Calculations on wurtzite InP (space group P63mc) with GLLB-SC yield a theoretical band gap of 1.44 eV. As measured, InP (P63mc) has a band gap of 1.42 eV (nanostructure, 300 K, photoluminescence).
Calculations on ScNiAl2 (space group #63) with DFT (PBEsol) yield a volume of 15.6 Å³ per atom.